{"formula": "Li2CaSiSe4", "sg": "I-42m", "xc": "r²SCAN+rVV10", "ρ_calc [g/cm3]": 3.73, "E_hull (compound itself excluded from the hull) [meV per atom]": 7, "energy of cohesion [eV/atom]": 3.96}
{"formula": "InRe2Ti3", "sg": "#123", "xc": "r²SCAN", "ρ_calc [g/cm3]": 10.70, "E_hull (compound itself excluded from the hull) [meV per atom]": -10, "energy of cohesion [eV/atom]": 5.70, "density of states at the Fermi energy [per eV per atom]": 0.55}
{"formula": "GaO32Ti15", "sg": "#115", "xc": "r²SCANh", "ρ_calc [g/cm3]": 3.98, "E_hull (compound itself excluded from the hull) [meV per atom]": 45}
{"formula": "InMg2O6Sb", "sg": "#146", "xc": "r²SCAN", "ρ_calc [g/cm3]": 5.66, "E_hull (compound itself excluded from the hull) [meV per atom]": -3, "energy of cohesion [eV/atom]": 4.77, "lab value": "InMg2O6Sb (rhombohedral Mg3TeO6 type, R-3): density = 5.43 g/cm³ (X-ray density)"}
{"formula": "Zr2AlN", "sg": "P63/mmc", "xc": "r²SCAN+rVV10", "ρ_calc [g/cm3]": 5.69, "E_hull (compound itself excluded from the hull) [meV per atom]": 60, "energy of cohesion [eV/atom]": 6.36, "density of states at the Fermi energy [per eV per atom]": 0.37}
{"formula": "As3Mo2", "sg": "#12", "xc": "r²SCAN", "ρ_calc [g/cm3]": 7.93, "E_hull (compound itself excluded from the hull) [meV per atom]": -18, "energy of cohesion [eV/atom]": 4.27, "density of states at the Fermi energy [per eV per atom]": 0.36}
{"formula": "BrFSn", "sg": "#129", "xc": "rev-vdW-DF2", "ρ_calc [g/cm3]": 5.57, "E_hull (compound itself excluded from the hull) [meV per atom]": 7}
{"formula": "6H-IrO3Sr", "xc": "r²SCAN", "ρ_calc [g/cm3]": 8.57, "E_hull (compound itself excluded from the hull) [meV per atom]": 37, "energy of cohesion [eV/atom]": 5.30, "density of states at the Fermi energy [per eV per atom]": 0.40}
{"formula": "AgHg8O16Zn7", "sg": "#2", "xc": "r²SCANh", "ρ_calc [g/cm3]": 9.33, "E_hull (compound itself excluded from the hull) [meV per atom]": 85}
{"formula": "Cu3Fe2MgO8", "sg": "#166", "xc": "r²SCAN+U", "ρ_calc [g/cm3]": 5.31, "E_hull (compound itself excluded from the hull) [meV per atom]": 21, "density of states at the Fermi energy [per eV per atom]": 0.29}
{"formula": "B4MoSc", "sg": "#191", "xc": "r²SCAN", "ρ_calc [g/cm3]": 5.54, "E_hull (compound itself excluded from the hull) [meV per atom]": 74, "energy of cohesion [eV/atom]": 6.44, "density of states at the Fermi energy [per eV per atom]": 0.31}
{"formula": "CuGa5Ti4", "sg": "#83", "xc": "r²SCAN", "ρ_calc [g/cm3]": 6.65, "E_hull (compound itself excluded from the hull) [meV per atom]": 25, "energy of cohesion [eV/atom]": 4.13, "density of states at the Fermi energy [per eV per atom]": 0.59}
{"formula": "KLiO5Si2", "sg": "#4", "xc": "r²SCAN+rVV10", "ρ_calc [g/cm3]": 2.63, "E_hull (compound itself excluded from the hull) [meV per atom]": -9, "energy of cohesion [eV/atom]": 5.77}
{"formula": "C3Hf2Ta2", "sg": "#12", "xc": "r²SCAN", "ρ_calc [g/cm3]": 13.48, "energy of cohesion [eV/atom]": 8.24, "density of states at the Fermi energy [per eV per atom]": 0.28}
{"formula": "Si3Ti2", "sg": "#71", "xc": "r²SCAN", "ρ_calc [g/cm3]": 4.07, "energy of cohesion [eV/atom]": 5.19, "density of states at the Fermi energy [per eV per atom]": 0.251}
{"formula": "Ag8Hg16In7RuSe32", "sg": "#1", "xc": "r²SCAN+rVV10", "ρ_calc [g/cm3]": 6.98, "E_hull (compound itself excluded from the hull) [meV per atom]": 68, "energy of cohesion [eV/atom]": 2.63, "density of states at the Fermi energy [per eV per atom]": 0.03}
{"formula": "Ge2HfO6", "sg": "#136", "xc": "r²SCAN+rVV10", "ρ_calc [g/cm3]": 7.50, "E_hull (compound itself excluded from the hull) [meV per atom]": 110, "energy of cohesion [eV/atom]": 6.01}
{"formula": "cubic scandium(III) oxide", "sg": "#206", "xc": "r²SCAN", "ρ_calc [g/cm3]": 3.86, "E_hull (compound itself excluded from the hull) [meV per atom]": -895, "energy of cohesion [eV/atom]": 7.16, "lab value": "density = 3.86 g/cm³ (calculated theoretical (pore-free) density), cohesive energy = 7.03 eV per atom (with the zero-point motion left in, extrapolated to 0 K, from enthalpies of formation and atomisation)"}
{"formula": "BFeSi", "sg": "#12", "xc": "r²SCAN", "ρ_calc [g/cm3]": 5.25, "E_hull (compound itself excluded from the hull) [meV per atom]": 56, "energy of cohesion [eV/atom]": 5.34, "density of states at the Fermi energy [per eV per atom]": 0.09}
{"formula": "Ba2K2Pt", "sg": "#164", "xc": "r²SCAN+rVV10", "ρ_calc [g/cm3]": 3.27, "E_hull (compound itself excluded from the hull) [meV per atom]": 9, "energy of cohesion [eV/atom]": 2.87, "density of states at the Fermi energy [per eV per atom]": 0.63}
{"formula": "Ge3In2MgTe2", "sg": "#5", "xc": "r²SCAN", "ρ_calc [g/cm3]": 4.91, "E_hull (compound itself excluded from the hull) [meV per atom]": 198, "energy of cohesion [eV/atom]": 3.03}
{"formula": "Zr3ZnN", "sg": "Cmcm", "xc": "r²SCAN+rVV10", "ρ_calc [g/cm3]": 6.91, "energy of cohesion [eV/atom]": 5.93, "density of states at the Fermi energy [per eV per atom]": 0.668}
{"formula": "As4BaK5Nb", "sg": "#9", "xc": "r²SCAN", "ρ_calc [g/cm3]": 3.16, "E_hull (compound itself excluded from the hull) [meV per atom]": -45, "energy of cohesion [eV/atom]": 3.01}
{"formula": "InMg5Na2Sn2", "sg": "#194", "xc": "r²SCAN", "ρ_calc [g/cm3]": 3.16, "E_hull (compound itself excluded from the hull) [meV per atom]": 104, "energy of cohesion [eV/atom]": 2.09, "density of states at the Fermi energy [per eV per atom]": 0.30}